{"compound": "BaSrZrSnO₆", "space_group": "F-43m, No. 216", "method": "HSE06@PBE", "calculated direct band gap [eV]": 6.120}
{"compound": "K₃Cl₂I", "space_group": "P-6m2, No. 187", "system": "at a pressure of 2 GPa", "method": "DFT (LDA)", "(V − V_0)/V_0 [%]": -7.782}
{"compound": "ZrTa₆C₇", "space_group": "R-3m, No. 166", "system": "at a pressure of 16 GPa", "method": "DFT-r2SCAN", "DOS near E_F (about ±0.4 eV) [states/eV per atom]": 0.268}
{"compound": "Cd₃ZnTe₄", "space_group": "Cm, No. 8", "method": "DFT-r2SCAN", "atomic volume [A^3/atom]": 33.5}
{"compound": "CdZnSe2", "space_group": "P3m1", "method": "DFT-HSE06", "calculated bandgap energy [eV]": 1.82, "measured": "CdZnSe2 (alloy, F-43m): band gap 2.1 eV (experimental value quoted from Adachi's 2009 compilation)"}
{"compound": "Co₂PdNi₃", "space_group": "P3m1, No. 156", "method": "DFT (LDA)", "remark": "doubtful: it includes the strain energy of another functional's geometry", "formation energy per atom [eV per atom]": 0.09}
{"compound": "pyrite-type PtAs₂", "method": "DFT-r2SCAN", "density [g/cm³]": 10.56, "mean nearest-neighbour distance [Å]": 2.447, "unit cell dimension a [Å]": 6.009, "average distance from the As site to its 4 nearest neighbors [Å]": 2.486, "measured": "density 10.6 g/cm³ (sperrylite, printed as specific gravity), a = 5.95 Å (C2 (pyrite type), diffraction)"}
{"compound": "CuInF₄", "space_group": "Cmmm, No. 65", "method": "MS2", "remark": "doubtful", "DOS near E_F (about ±0.2 eV) [states/eV per atom]": 0.249, "spin polarization near E_F [%]": -78.44}
{"compound": "SnTe", "space_group": "P6₃/mmc, No. 194", "method": "DFT (LDA)", "DOS near E_F (about ±0.2 eV) [states/eV per atom]": 0.162, "average Fermi velocity [10⁵ m/s]": 6.044}
{"compound": "SnGeSiCO8", "space_group": "Imm2", "method": "SevenNet-l3i5 (machine-learned potential)", "remark": "without LO-TO splitting", "maximum zone-center phonon frequency (no LO-TO splitting) [cm⁻¹]": 2534}
{"compound": "Al₂GaNP₂", "space_group": "P3m1, No. 156", "system": "at a pressure of 3 GPa", "method": "r²SCAN0", "calculated bandgap energy [eV]": 1.17}
{"compound": "CoNiBr₄", "system": "2D sheet", "method": "DFT-PBEsol", "maximum spin magnetic moment on a single atom [Bohr magnetons]": 2.368}
{"compound": "WCo₂Al", "space_group": "Fm-3m, No. 225", "system": "antiferromagnetic order between adjacent (110) planes", "method": "DFT-PBEsol", "density [g/cm³]": 11.04, "mean nearest-neighbour distance [Å]": 2.524}
{"compound": "GeSc2Se2Te2", "space_group": "Imm2", "system": "-2% uniaxial strain along [001]", "method": "DFT-PBE", "atomic volume [A^3/atom]": 26.3}
{"compound": "HfGeO₄", "space_group": "C2/m, No. 12", "method": "DFT-PBEsol", "electron band mass [m0]": 0.48}
{"compound": "Mg₃CdO₄", "space_group": "Pm-3m, No. 221", "system": "+2% biaxial strain in (001), no Poisson relaxation", "method": "DFT-PBEsol", "remark": "doubtful", "harmonic mean of the directional hole effective masses [m0]": 0.617}